Computed values

When tetragonal HfTiZr2O8 [I-42m] (+2.25% biaxial strain in the (001) plane) is calculated with PBEsol+U, the theoretical band gap is 3.42 eV. When rhombohedral NaLiClBr [R3m] (-0.75% uniaxial strain along [0001]) is calculated with MS2 (remark: doubtful), the hole mass (harmonic mean over directions) is 1.109 m_e. When an isolated sheet of lead monoxide (PbO) is calculated with HSE03, the electron affinity is 1.83 eV. When PdCo3 [R-3m] (-1.5% biaxial strain in the (0001) plane) is calculated with PET-OMat-S (machine-learned potential), the volume is 11.9 Å³/atom. When tetragonal ordered AuCl0.5Br0.5 [P4/mmm] is calculated with PBE (remark: doubtful), the density of states within about 0.2 eV of the Fermi level is 0.223 states/eV per atom. We ran mBJ on rhombohedral Mg3ZnSn2O8 [R-3m] and found that its theoretical smallest direct gap is 2.834 eV. We ran PBE+U on trigonal Cu2InGaO4 [P-3m1] (remark: doubtful) and found that its hole mass (harmonic mean over directions) is 2.191 m_e. We ran PBE on Ag2Li2Ta3NbO12 [R3] (-1.6% biaxial strain in the (0001) plane) and found that its theoretical smallest direct gap is 2.010 eV. We ran MACE-MPA-0 (machine-learned potential) on orthorhombic Ga3AlN2P2 [Cmm2] (+3.6% biaxial strain in the (001) plane) and found that its energy relative to the unstrained cell is 13.14 meV/atom and its mean in-plane stress, positive in tension is 3.697 GPa. We ran mBJ on triclinic Hg2B2O5 [P-1] and found that its theoretical band gap is 4.01 eV. When cubic LiNi2Sn [Fm-3m] (on the lattice of MnNi2Sn) is calculated with PBE, the elastic constant C44 is 66.42 GPa, the largest spin moment on one atom is 0.000 μB and the Poisson's ratio (Hill average) is 0.377. When monoclinic InGaSSe [Pm] (+1.5% uniaxial strain along [100]) is calculated with LDA, the mean electron mass is 0.08 m_e. When tetragonal ordered In0.75Ga0.25Te [I422] (+3% biaxial strain in the (110) plane, other dimensions held) is calculated with HSEsol, the theoretical smallest direct gap is 0.766 eV. Experiment gives GeTe (R3m) a density of 6.14 g/cm³. When γ-germanium monotelluride [Pnma] is calculated with rev-vdW-DF2, the density is 6.141 g/cm³, the lattice constant a is 12.00 Å, the lattice constant b is 4.213 Å and the lattice constant c is 4.282 Å. When monoclinic Mg5ZnO6 [P2/m] (-2.4% uniaxial strain along [001]) is calculated with rigid-ion Morse (force field), the volume is 9.3 Å³/atom. When NaCl-type hafnium monocarbide (+1.5% uniaxial strain along [001]) is calculated with SevenNet-l3i5 (machine-learned potential), the energy relative to the unstrained cell is 3.797 meV/atom and the uniaxial stress, positive in tension is 6.303 GPa. When trigonal HfSnNbSe6 [P3m1] is calculated with r2SCAN+rVV10, the theoretical band gap is 0.00 eV. When rhombohedral CdZnSi2O6 [R3] is calculated with SevenNet-l3i5 (machine-learned potential), the bulk modulus is 117 GPa. Experiment gives unstrained Sb2O3 (Fd-3m) an optical gap of 4.0 eV (roughly, for indirect transitions, at an unstated temperature, by optical measurements). We ran LDA on Sb2O3 [Fd-3m] (+1% biaxial strain in the (001) plane, other dimensions held) and found that its theoretical band gap is 3.20 eV. When monoclinic ordered Sn0.5Si0.5O2 [P2] is calculated with PET-MAD-S 1.6 (machine-learned potential), the volume is 15.1 Å³/atom. We ran PBE on tetragonal PdCoSi2 [P4/mmm] and found that its volume is 12.5 Å³/atom. We ran PBE on Na4I3Cl [Pm-3m] and found that its mean electron mass is 0.31 m_e. We ran r²SCAN on trigonal Pb2SnTi3O9 [P-3m1] and found that its lattice constant a is 5.556 Å, its lattice constant c is 6.804 Å, its density is 7.492 g/cm³ and its mean distance to the nearest neighbour is 2.122 Å. We ran rigid-ion Morse (force field) on MgZn4O5 [I-4m2] (+2% biaxial strain in the (110) plane) and found that its energy relative to the unstrained cell is 1.937 meV/atom and its mean in-plane stress, positive in tension is 1.253 GPa. Experiment gives Fe0.5Ni0.5 (alloy, Fm-3m) an ordered moment of 2.6 μB (for Fe, neutron diffraction and magnetometry). When L10 FeNi is calculated with r²SCAN, the density of states within about 0.2 eV of the Fermi level is 0.567 states/eV per atom, the mean Fermi velocity is 5.234 10⁵ m/s, the spin polarisation near the Fermi level is -50.91 % and the largest spin moment on one atom is 2.842 μB. We ran r2SCAN+D3(BJ) on monoclinic K2Hg3Si2S8 [C2] and found that its hole mass (harmonic mean over directions) is 0.735 m_e. When tetragonal Pb2HfTiO6 [P4/mmm] is calculated with PBEsol, the volume is 13.1 Å³/atom. We ran PBEsol on Hf3Si3N8 [R3] and found that its hole mass (harmonic mean over directions) is 1.515 m_e. In the lab, SiO2 (phase not stated) at ambient pressure shows a band gap of 9.0 eV (300 K). When high quartz (silicon dioxide) (at 6 GPa) is calculated with HSEsol, the theoretical band gap is 7.35 eV. We ran r²SCAN on cubic sodium disulfide (NaS) [Pm-3m] and found that its density of states within about 0.2 eV of the Fermi level is 0.869 states/eV per atom, its mean Fermi velocity is 5.163 10⁵ m/s and its energy relative to the P63/mmc structure is 427.5 meV/atom. When orthorhombic Fe3Co4PtPd4 [Pmm2] (-2.25% biaxial strain in the (010) plane) is calculated with WC, the theoretical band gap is 0.00 eV. When Co3Cu2 [P3m1] is calculated with MEAM (force field), the volume is 11.4 Å³/atom.